r²SCAN+rVV10 run on (131) Hg₂InBr surface (Cmcm, No. 63) finished: ionization energy = 4.90 eV
r²SCAN+U+rVV10 run on BiCrO₃ (Pnma, No. 62) finished: shear modulus of elasticity = 89 GPa, Young's modulus = 232 GPa
r²SCAN+rVV10, against HSE06's band edges run on In₆SnBr₈ (R3̄, No. 148), Cd on the In site finished: depth of the deepest CTL from the closest band edge = 1.20 eV, donor CTL below the CB minimum = 1.20 eV, dopant acceptor ionisation energy from the valence-band edge = 1.60 eV
r²SCAN+rVV10 run on BiAlTeO6 (P-31c) finished: D_calc = 6.87 g/cm^3, ΔE vs. competing phases = 2 meV per atom, cohesive energy of the solid = 4.78 eV/atom
DFT (r2SCAN) run on Ag2Cd3 (C2/m) finished: shear modulus of elasticity = 19 GPa, Young's modulus = 54 GPa
DFT (r2SCAN) run on Ta2Nb5W5 (C2/m), (311) surface finished: workfunction = 4.68 eV
DFT (r2SCAN) run on (201) melilite-type Y₂Be₂SiO₇ surface finished: E_surf = 1.46 J m-2
DFT (r2SCAN) run on ScTaO4 (Cmc21) finished: ΔH_f = -3.33 eV/atom
r²SCAN+U run on Cu20O8(AsO4)7(SO4) (P1) finished: bulk modulus B = 88 GPa
the study of a defect in HSE06 (in r²SCAN's lattice) run on Bi₂MgO₄ (C2/m, No. 12), Ti on the Mg site finished: donor level below the CBM (HSE06) = 0.24 eV, defect acceptor ionization energy E_A − E_V calculated with HSE06 = 3.07 eV
DFT (r2SCAN) run on Zr6C2O (Pnnm), (012) surface finished: E_surf = 2.22 J m-2
r²SCAN+U, scaled to measurement run on PbCd₂Cl₆ (P3̄1m, No. 162) finished: r2SCAN+U-derived photon energy of Mn(II) emission = 1.98 eV
DFT (r2SCAN) run on (101̄0) InZr₄N₃ surface (P6₃/mmc, No. 194) finished: E_surf = 1.81 J m-2
hybrid DFT (HSE06) run on LiSrAlF6 (P-31c) finished: calculated minimum vertical gap between the valence and conduction bands = 9.88 eV, calculated band gap with SOC = 9.84 eV [experiment: optical gap = 10.4 eV (optical absorption edge)]
DFT (r2SCAN) run on Lu₂MoTc₃ (P6₃/mmc, No. 194) finished: ΔH_f = -0.22 eV/atom
DFT (r2SCAN) run on FeNi₄Pt₄ (I4/mmm, No. 139) finished: calculated bandgap energy = 0.00 eV
DFT (r2SCAN) run on Lu2Ge2O7 (C2/m) finished: hydrogenic donor binding energy = 60.9 meV, hydrogenic donor radius = 10.3 Å, static dielectric constant for point-charge screening = 11.8
r²SCAN+rVV10 run on Hf₂Al (I4/mcm, No. 140) finished: bulk modulus B = 118 GPa
DFT (PBEsol) run on (131) Hf₅NbN₆ surface (C2/m, No. 12) finished: E_surf = 1.63 J m-2
r²SCANh run on TbBiV₂O₈ (I4̄m2, No. 119) (remark: 4f levels left out) finished: calculated bandgap energy = 3.89 eV [experiment: TbBiV2O8 (alloy, I41/amd): band gap = 2.62 eV (diffuse reflectance)]
r²SCAN+U run on (011) NiSeO₄ surface (Cmcm, No. 63) finished: E_surf = 0.63 J m-2
DFT (r2SCAN) run on NdCoGa (Pnma, No. 62) (remark: 4f moments left out) finished: largest site-resolved magnetic moment = 1.54 μ_B, net magnetization = 0.00 T, modulus of the electron spin polarization P(E_F) = 0.00 %, FM stabilisation energy against the most favourable competing order = -56 meV per magnetic atom
DFT (r2SCAN) run on Pr₂Zr₂O₇ (Fd3̄m, No. 227) finished: ΔH_f = -3.73 eV/atom
the RPA on formation and cohesion (on r²SCAN's orbitals) run on cubic CrN finished: RPA formation energy = -0.63 eV/atom, atomisation energy per atom within the random phase approximation (RPA) = 4.83 eV/atom [experiment: formation enthalpy = -117.2 kJ/mol (298 K), cohesive energy = 5.15 eV per atom (rock-salt)]
DFT (r2SCAN) run on Rb₂FeO₄ (Pnma, No. 62) finished: V/N = 18.2 Å^3/atom
r²SCAN+rVV10 run on Ag₂MgGeTe₄ (I4̄2m, No. 121) finished: bulk modulus B = 45 GPa
DFT (r2SCAN) run on (311) Er₃Pd₈Sb₄ surface (Fm3̄m, No. 225) finished: E_surf = 1.19 J m-2
DFT (r2SCAN) run on Fe₂Ge (P6̄2m, No. 189) finished: magnetic moment = 1.48 μB per atom
PET-MAD, by classical dynamics at 300 K run on Sc₅Te₆ (C2/m, No. 12), temperature: 1200 finished: linear thermal expansivity at 300 K by molecular dynamics using a universal machine-learned force field = 16.6 ×10⁻⁶ K⁻¹
DD-RSH-CAM with spin-orbit coupling run on monoclinic InGaO₃ (C2/m, No. 12) finished: calculated DD-RSH-CAM E_g(min. direct) − E_g(fundamental) = 0.12 eV
r²SCAN, against HSE06's band edges run on PtSi₆₄ (R3̄m, No. 166), interstitial Co atom finished: donor CTL below the CB minimum = 0.38 eV, acceptor level position above E_v = 0.58 eV, depth of the deepest CTL from the closest band edge = 0.38 eV
hybrid DFT (HSE06) run on ZnP4 (P41212) finished: calculated minimum vertical gap between the valence and conduction bands = 1.54 eV